Computed values

We ran GFN1-xTB (tight binding) on TiMoSe2S2 (P-6m2) (-1% biaxial strain in the (0001) plane) (remark: doubtful: it relaxed to a cell whose proportions differ from the given one's by over 8%) and found that its volume per atom is 18.3 A^3/atom.
We ran GW (G₀W₀@PBE) on beta-CuCNS (P6₃mc) and found that its theoretical smallest valence-to-conduction band gap at the same k-point is 3.166 eV. When CuCNS (rhombohedral beta-CuCNS, R3m) is measured, the smallest direct gap is 3.84 eV (film, UV-vis absorption).
When Cs₂PdC₂ (P3̄m1) is calculated with DFT (PBE), the volume per atom is 30.3 A^3/atom. In experiments on Cs2PdC2 (P-3m1), the volume is 29.02 Å³/atom (diffraction).
We ran GFN1-xTB (tight binding) on GeSi2N4 (Pm) (+3% biaxial strain in the (001) plane) and found that its volume per atom is 12.2 A^3/atom.
We ran DFT (r2SCAN) on LiNiAlF6 (P321) and found that its net magnetic moment μ is 0.22 μB/atom.
When YNbO4 (P-4m2) (at 12 GPa) is calculated with DFT-LDA (remark: doubtful), the average electron effective mass is 0.52 m₀.
When MoCoAl₁₀ (R3̄) is calculated with PET-OMat-S (machine-learned potential), the C44 is 59.57 GPa.
When AgIn₅Se₈ (F4̄3m) is calculated with PET-OMAD-S (machine-learned potential) (remark: without LO-TO splitting), the highest optical phonon frequency at Γ is 221 cm⁻¹.
We ran PET-OMAD-S+D3(BJ) (machine-learned potential) on CuAu-ordered GaSb₀.₅As₀.₅ (P4̄m2) (+1.5% isotropic strain within the (100) plane) and found that its volume per atom is 25.2 A^3/atom.
When Na₂AgSbBr₆ (Fm3̄m) is calculated with DFT (PBEsol), the mh* (harmonic average over directions) is 0.281 m₀.
We ran DFT (PBEsol) on α-quartz SiO₂ (P3₂21) (uniaxially strained by +1.5% along [11̄00]) and found that its total energy per atom referenced to zero strain is 0.363 meV per atom and its stress along the uniaxial loading direction (positive for tension) is 0.982 GPa.
We ran PET-OMat-S (machine-learned potential) on CoAgCuAl (I-4m2) and found that its formation energy per atom is 0.04 eV atom⁻¹.
When CsCl-type RhIn (Pm-3m) is calculated with SevenNet-0 (machine-learned potential), the polycrystalline P-wave velocity is 4.436 km/s, the aggregate shear-wave velocity VS is 1.900 km/s and the elastic Debye temperature θD is 248.4 K.
We ran MACE-MPA-0 (machine-learned potential) on Ga₂Al₂PSb₃ (R3m) and found that its VRH shear modulus G is 26.58 GPa, its modulus of elasticity (Hill average) is 68.59 GPa, its C11 is 94.06 GPa, its C12 is 37.30 GPa, its C13 is 30.33 GPa and its C33 is 106.3 GPa.
When Au₂Ag₂SnSb (Pmm2) is calculated with DFT (r2SCAN), the volume per atom is 22.8 A^3/atom.
We ran DFT (PBE) on PtMg₂ (Fm3̄m) and found that its formation energy per atom is -0.63 eV atom⁻¹. In the lab, PtMg2 (I4/mcm) shows a formation enthalpy of -195.6 kJ/mol (powder, 298 K, solution calorimetry in tin).